Task: estimate the PET-MAD-S 1.6 (machine-learned potential) result for PbS6Sn5 (C2/m).
Answer: formation energy -0.47 eV/atom

Q: What does DFT (PBEsol) give for AsMnO8Y2 (I-4m2)?
A: The formation energy is -2.47 eV/atom.

Task: estimate the DFT (PBEsol) result for Au3Pd (P6_3/mmc).
Answer: formation energy -0.07 eV/atom
In the lab, Au3Pd (alloy, Fm-3m) shows a formation enthalpy of -32 kJ/mol, or -0.082 eV/atom (298 K, direct reaction calorimetry).

Q: What does PET-MAD-S 1.6 (machine-learned potential) give for CdCu4S8Sn2Zn (C2)?
A: The formation energy is -0.57 eV/atom.

Q: What does HSE06 hybrid DFT give for RbNaMgO2 (C2/c)?
A: The formation energy is -1.75 eV/atom.

Q: What does SevenNet-l3i5+D3(BJ) (machine-learned potential) give for Au3BiNa2RbSb (R3m)?
A: The formation energy is -0.36 eV/atom.

Q: What does r2SCAN+rVV10 give for TaRhCu4 (F-43m)?
A: The formation energy is -0.16 eV/atom.

Q: What does BEEF-vdW give for As3In5SnTe (P1) (remark: doubtful: it includes the strain energy of another functional's geometry)?
A: The formation energy is -0.16 eV/atom.

Q: What does DFT-LDA give for Ge4Pd3 (R-3m) (remark: doubtful: it includes the strain energy of another functional's geometry)?
A: The formation energy is -0.28 eV/atom.

Q: What does r2SCAN meta-GGA give for Ag2AlCu4 (R3m)?
A: The formation energy is 0.08 eV/atom.

Task: estimate the SevenNet-l3i5 (machine-learned potential) result for As2Ni10Se3Te (Amm2) (remark: doubtful: it includes the strain energy of another functional's geometry).
Answer: formation energy -0.26 eV/atom

Q: What does r2SCAN meta-GGA give for Cd5Hg4S6Te4Zn (Cm)?
A: The formation energy is -0.49 eV/atom.

Task: estimate the r2SCAN meta-GGA result for BaSrLaTaO6 (Cm).
Answer: formation energy -3.41 eV/atom

Q: What does r2SCAN meta-GGA give for GePt2Y (P6_3/mmc)?
A: The formation energy is -1.04 eV/atom.

Task: estimate the MS-PBEl result for Hf4IrAs (P4/mcc) (remark: doubtful: it includes the strain energy of another functional's geometry).
Answer: formation energy -0.76 eV/atom

Task: estimate the PET-MAD-S 1.6 (machine-learned potential) result for Cu4GeS4SiTe4Zn2 (Amm2).
Answer: formation energy -0.39 eV/atom